How well do first-principles methods describe Ca2TiSiO6 (Fm-3m)?

Volume: expt.: 10.17 Å³/atom (diffraction) | calculated: rigid-ion Morse (force field) 10.49 Å³/atom; r2SCAN+rVV10 10.12 Å³/atom; r2SCAN+U 10.2 Å³/atom; GGA-PBEsol 10.14 Å³/atom; r2SCANh 10.1 Å³/atom; PET-OMAD-S (machine-learned potential) 10.14 Å³/atom; PW91 10.45 Å³/atom; MACE-MPA-0+D3(BJ) (machine-learned potential) 10.21 Å³/atom; r²SCAN 10.18 Å³/atom; GGA-PBE 10.47 Å³/atom; LDA 9.888 Å³/atom; PET-OMat-S (machine-learned potential) 10.49 Å³/atom; r2SCAN+D3(BJ) 10.09 Å³/atom
Shear modulus: expt.: 109 GPa (ultrasonic interferometry) | calculated: r²SCAN 139 GPa
Bulk modulus: expt.: 185 GPa (in situ X-ray diffraction equation of state) | calculated: r²SCAN 218 GPa
Lattice constant a: expt.: 7.41 Å (298 K, synchrotron powder X-ray diffraction) | calculated: GGA-PBEsol 7.405 Å; r²SCAN 7.413 Å; GGA-PBE 7.481 Å